First-principles data

Task: estimate the r²SCAN+rVV10 result for NbVS3 (P-3c1).
Answer: energy of formation -1.35 eV per atom

Q: What does r²SCAN give for the FeAg (211) surface (P4/mmm)?
A: The surface energy is 1.43 J/m².

Q: What does r²SCAN give for the Heusler Co2FeSi (210) surface?
A: The work function is 4.45 eV.

Task: estimate the r²SCAN result for Ti5Cr2C7 (P-1).
Answer: largest atomic moment 1.65 μB, magnetisation 0.00 T, size of the spin polarisation at Fermi level 0.00 % and lead of parallel spins over the best other order -37 meV per magnetic atom

Q: What does r²SCAN give for the (10-2) surface of MgNiTi4N6 (P21/m)?
A: The work function is 3.57 eV.

Q: What does the RPA on formation and cohesion (on r²SCAN's orbitals) give for BiTe3 (R-3m)?
A: The formation energy by the RPA is -0.10 eV per atom and the cohesive energy by the RPA is 2.40 eV per atom.

Q: What does r²SCAN+rVV10 give for ZnAl2SnO5 (P21)?
A: The density is 4.34 g/cm³, the energy above competing phases is 195 meV/atom and the cohesive energy is 5.41 eV/atom.

Task: estimate the r²SCAN result for AlPO4 (C2/m).
Answer: density 2.29 g/cm³, energy above competing phases 24 meV/atom and cohesive energy 5.89 eV/atom
Experiment gives AlPO4 (berlinite, P3121) a density of 2.62 g/cm³ (calculated from X-ray cell).

Task: estimate the r²SCAN result for Ta3Ni4 (I4/mmm).
Answer: net moment 0.00 μB per atom

Task: estimate the r²SCAN+rVV10 result for Rh5As4P (Pmc21).
Answer: calculated band gap 0.00 eV

Q: What does r²SCAN give for La2PtO5 (C2/c)?
A: The volume is 14.3 Å³ per atom.

Task: estimate the r²SCAN+U result for Ac2Cu2O5 (P42/m).
Answer: largest atomic moment 0.60 μB, magnetisation 0.00 T and lead of parallel spins over the best other order -19 meV per magnetic atom

Task: estimate the r²SCAN+U result for Mo3O4(OH)2 (P21/c).
Answer: largest atomic moment 1.66 μB, magnetisation 0.00 T and lead of parallel spins over the best other order -16.8 meV per magnetic atom

Q: What does r²SCAN+rVV10 give for BiSc3O6 (Pc)?
A: The calculated band gap is 3.38 eV.

Q: What does DD-r²SCANH with spin-orbit coupling give for HP-Bi2O3 (P31c)?
A: The excess of the least direct gap over the band gap by DD-r2SCANH is 0.00 eV.

Q: What does r²SCAN give for the TiMoAl6 (111) surface (P4/mmm)?
A: The work function is 4.26 eV.

Q: What does r²SCAN give for Mo9Si (C2/m)?
A: The net moment is 0.00 μB per atom.

Q: What does r²SCAN give for Sr5GeP2 (Cmcm) (spin-restricted)?
A: The volume is 31.4 Å³ per atom.

Task: estimate the HSE06 with spin-orbit coupling result for CuInSnGeAs4 (I-4).
Answer: narrowing of HSE06's band gap by spin-orbit coupling 0.00 eV

Task: estimate the r²SCAN+D4 result for Sb2Po2Se (R-3m).
Answer: energy of formation -0.14 eV per atom

Task: estimate the r²SCAN result for alpha-gallia (R-3c).
Answer: bulk modulus 235 GPa
As measured, it has a bulk modulus of 220 GPa (powder, synchrotron X-ray diffraction in a diamond-anvil cell).

Q: What does r²SCAN+rVV10 give for the Na3Cd4SbS8 (100) surface (P-43m) (remark: perhaps lowered by a distortion)?
A: The surface energy is 0.18 J/m².

Task: estimate the r²SCAN+rVV10 result for BiMgVO5 (P21/c).
Answer: volume 13.7 Å³ per atom

Q: What does r²SCAN give for ZnScO2 (R-3m)?
A: The energy of formation is -2.60 eV per atom.